DFT results

Compound  Symmetry  System  Theory  Remark  Result  lab value
KAg3SnSe4  P-43m  -  r²SCAN  -  cell volume per atom 32 Å³/atom  -
SnFe3Ge2  P6/mmm  uniaxial [11-20] strain of -1%  PBEsol  without LO-TO splitting  highest optical phonon frequency at Γ 314 1/cm  -
ordered Ti0.5Hf0.5C  R-3m  -  MACE-MPA-0 (machine-learned potential)  -  lowest optical phonon frequency at Γ (imaginary shown as negative) 179.1 1/cm  -
TaPt2Se2S3Te  Cm  -  HSE06+D3(BJ)  -  calculated electronic band gap 0.0 eV  -
MgHfZn4  P6/mmm  -  PBEsol  -  bulk modulus K 83 GPa  -
AlSnTe3  P-31m  -1% biaxial strain in the (0001) plane  LDA  -  cell volume per atom 30 Å³/atom  -
MgCuPd2  P4/mmm  -  rVV10  -  enthalpy of formation -0.5 eV per atom  -
Pd5InSb  P4/mmm  -  optB86b-vdW  -  cell volume per atom 17 Å³/atom  -
zinc blende AlN  -  shear strain of +2.4% between the [001] and [110] directions  HSE06  -  calculated minimum direct band gap 5.462 eV; energy relative to the unstrained structure 3.634 meV/atom; shearing stress 4.664 GPa  AlN (F-43m): smallest direct gap = 5.93 eV (film, spectroscopic ellipsometry)
LaNi2PC  Cmcm  lattice parameters set to LaNi2PN values  PBEsol  -  D(E) averaged from about 0.2 eV below to about 0.2 eV above EF 0.702 states/eV per atom  -
MgRh2In  Fm-3m  -  SG4  -  lowest optical phonon frequency at Γ (imaginary shown as negative) 168.0 1/cm  -
TiMoNi  Fmmm  -  optPBE-vdW  -  D(E) averaged from about 0.2 eV below to about 0.2 eV above EF 1.106 states/eV per atom  -
MgSnF6  Fm-3m  -  LDA  doubtful  directionally averaged hole effective mass (harmonic mean) 2.696 m0  -
InBi  I4/m  -  HSE06  -  cell volume per atom 30 Å³/atom  InBi (P4/nmm): volume = 29.88 Å³/atom (diffraction)
NbNiCu2  P4mm  lattice parameters set to MoNiCu2 values  r2SCAN+rVV10  -  D(E) averaged from about 0.2 eV below to about 0.2 eV above EF 0.588 states/eV per atom; mean Fermi speed 4.495 10⁵ m/s  -
PtNiAl2  I-4m2  -  SevenNet-l3i5 (machine-learned potential)  -  elastic modulus C11 197.3 GPa; elastic modulus C12 209.0 GPa; elastic modulus C13 121.3 GPa; elastic modulus C33 225.6 GPa; elastic modulus C44 -14.28 GPa  -
Rb2SrMgBi2  P-4m2  -  PBE0  -  lowest optical phonon frequency at Γ (imaginary shown as negative) 44.18 1/cm  -
Zr3NiN  Cmcm  -  PBEsol+DMFT  -  maximum dynamically screened moment of a d shell in the paramagnetic state 0.048 Bohr magnetons; largest instantaneous d-shell moment m_inst 1.057 Bohr magnetons; mass enhancement m*/m 1.069  -
KLiTe  Pnma  -  HSE06  -  calculated electronic band gap 3.3 eV  -
Rb5AuO2Te  P4/mmm  -  PBEsol  -  me* 0.92 m0  -
CrNi2Pd  P4/mmm  -  vdW-DF-cx  -  net magnetic moment μ 0.6 μB/atom  -
KRb3Tl2I6  C2  -  r²SCAN  -  volumetric mass density 4.289 g cm⁻³; average distance from each atom to its closest neighbor 3.560 angstrom; a-axis length 8.856 angstrom; lattice constant b 15.35 angstrom; unit-cell edge length c 8.851 angstrom; angle β between the conventional lattice vectors a and c 109.4 degrees  -
VAg3  Pm-3m  -  MS1  -  enthalpy of formation 0.2 eV per atom  -
Y2H2SeS3  Pm  uniaxial [010] strain of -0.75%  optB88-vdW  -  energy relative to the unstrained structure 0.286 meV/atom; uniaxial stress (tension positive) -0.567 GPa  -
VTiSi2C4  P3m1  -  r²SCAN  -  enthalpy of formation -0.2 eV per atom  -
ordered CdS0.8Se0.2  Imm2  -  Stillinger-Weber (force field)  -  cell volume per atom 25 Å³/atom  -
Sc2ZrPdPt2  C2/c  (001) plane strained biaxially by +2%  r²SCAN  -  D(E) averaged from about 0.4 eV below to about 0.4 eV above EF 0.483 states/eV per atom; energy relative to the unstrained structure 10.70 meV/atom; mean in-plane stress σ∥ (positive = tensile) 4.502 GPa  -
Ba2InBiO6  R-3  -  WC  -  calculated minimum direct band gap 0.559 eV  -
GdGaO3  C2/m  -  SevenNet-0 (machine-learned potential)  -  largest normal-mode wavenumber at the simulation cell's Brillouin-zone center 657.2 1/cm  -
Y4Sc2C3  C2/m  -  PET-MAD-S 1.6 (machine-learned potential)  -  lowest optical phonon frequency at Γ (imaginary shown as negative) 126.5 1/cm  -
zinc blende ZnSe  F-43m  +2% (110) biaxial strain, out-of-plane dimension fixed  WC  -  calculated minimum direct band gap 0.911 eV  unstrained ZnSe (F-43m): band gap = 2.8 eV (0 K)
GaSiO3  P-31m  -  PBEsol+D3(BJ)  -  calculated minimum direct band gap 3.692 eV  -